crystal; symmetry; theory; remark; result; observed
tetragonal CuAg2SbS4; I-4; HSE06; -; theoretical lowest direct bandgap 0.88 eV; -
trigonal BaGeWO6; P312; HSE06; -; "theoretical lowest direct bandgap 3.78 eV; theoretical SOC-corrected band gap 3.75 eV"; -
hexagonal HoCsO2; P63/mmc; HSE06; 4f levels left out; theoretical lowest direct bandgap 4.44 eV; -
lacunar spinel Mo4AlS8; F-43m; HSE06; -; theoretical lowest direct bandgap 1.11 eV; -
In4Te3; Pnnm; HSE06; -; theoretical lowest direct bandgap 0.52 eV; band gap = 0.48 eV (In4Se3 type, orthorhombic, direct)
cubic Cd6GeO8; Fm-3m; HSE06; -; "theoretical lowest direct bandgap 1.43 eV; theoretical SOC-corrected band gap 1.42 eV"; -
monoclinic CdHg2Se3; Cc; HSE06; -; theoretical lowest direct bandgap 0.37 eV; -
orthorhombic Fe3CaO5; Cmcm; HSE06; -; theoretical lowest direct bandgap 0.98 eV; -
monoclinic ZnCu2SiSe2S2; C2; HSE06; -; "theoretical lowest direct bandgap 2.05 eV; theoretical SOC-corrected band gap 2.02 eV; density 4.64 g/cc; decomposition energy (negative if stable) 11 meV atom⁻¹"; -
monoclinic BiNdSr2O6; P21/c; HSE06; 4f levels left out; theoretical lowest direct bandgap 4.06 eV; -
tetragonal Nb2TiO6; P42nm; HSE06; -; "theoretical lowest direct bandgap 0.80 eV; theoretical SOC-corrected band gap 0.78 eV"; -
cubic BeHg3Te4; P-43m; HSE06; -; theoretical lowest direct bandgap 0.93 eV; -
Lu2O3; Ia-3; r2SCANh; -; "theoretical lowest direct bandgap 5.05 eV; theoretical SOC-corrected band gap 4.95 eV; density 9.52 g/cc; decomposition energy (negative if stable) -643 meV atom⁻¹"; band gap = 5.8 eV (cubic), density = 9.426 g/cm³ (bixbyite)
3R β-CuSCN; -; HSE06; -; theoretical lowest direct bandgap 3.80 eV; CuSCN (rhombohedral beta-CuSCN, R3m): smallest direct gap = 3.84 eV (film, UV-vis absorption)
orthorhombic HfY2O5; Pnma; HSE06; -; theoretical lowest direct bandgap 4.71 eV; -
monoclinic MgCa2Na4Si2N6; C2/m; HSE06; -; theoretical lowest direct bandgap 3.56 eV; -